Computed values

compound, space group, system, measured, method, result
ZrSiO4, I41/amd, temperature: 300, "thermal conductivity 5.02 W/(m K) (zircon, ceramic, 298 K)", Boltzmann equation in the hybrid HSE06, "average lattice thermal conductivity at room temperature from the Boltzmann transport equation (HSE06) 20.85 W/(m·K); smallest principal value of the HSE06 BTE lattice thermal conductivity tensor at room temperature 19.41 W/(m·K); max-to-min anisotropy ratio of the phonon thermal conductivity at room temperature from HSE06 BTE calculations 1.22; mean frequency-normalised phonon linewidth at room temperature from HSE06 Boltzmann transport 0.90 %; coherence fraction κC/κL at room temperature (HSE06, BTE) 1.94 %"
CsZn2As2, No. 139, -, -, r2SCAN meta-GGA, ΔHf -0.4 eV/atom
Au7InGa3Rh3O14, R3, -, -, r2SCAN meta-GGA, theoretical VBM–CBM gap 0.9 eV
PdRe2O8, No. 41, -, -, vdW-DF3-opt2, ΔHf -1.4 eV/atom
trimagnesium dinitride, No. 166, -, -, r2SCAN meta-GGA, volume per atom 14 Å^3/atom
Pb2Se5, No. 5, -, -, HSE06 hybrid DFT, theoretical minimum vertical gap between the valence and conduction bands 1.38 eV; theoretical Eg (with SOC) 1.05 eV
Li2PtAl3O6, No. 166, -, -, r2SCAN meta-GGA, B0 176 GPa
chalcopyrite CuAlS2, I-42d, temperature: 300, -, Boltzmann equation in r2SCAN, average lattice thermal conductivity at room temperature (r2SCAN) 7 W/(m·K); lowest principal lattice thermal conductivity at room temperature from the phonon Boltzmann equation with r2SCAN force constants 6.90 W/(m·K); κL anisotropy (max/min) at room temperature from the r²SCAN phonon BTE 1.03; r2SCAN BTE mode-averaged phonon linewidth normalized by frequency at room temperature 2.39 %; off-diagonal share of the lattice thermal conductivity at room temperature from r2SCAN Boltzmann transport 1.81 %
Zn2SbAs, P212121, "temperature: 600, bands: hse06, carriers: electrons, doping: 19", -, "strained cells' levels (r2SCAN, without spin-orbit coupling)", CBM deformation potential E_def 2.2 eV
PtGaO2, P63/mmc, -, -, r2SCAN meta-GGA, ρ 11.00 g cm⁻³; decomposition energy ΔEd (compound minus competing phases) 35 meV/atom; E_coh per atom 4.95 eV/atom; Fermi-level density of states 0.12 per eV per atom
bismuth scandium oxide, No. 161, -, BiScO3 (C2): volume 13.73 Å³/atom (diffraction), HSEsol, volume per atom 13 Å^3/atom
BaPbTiNbO6, No. 216, -, -, "Meep, on r2SCAN", wire grid polarizer contrast ratio at 248 nm 43.7 dB; WGP transmittance at 248 nm 35 %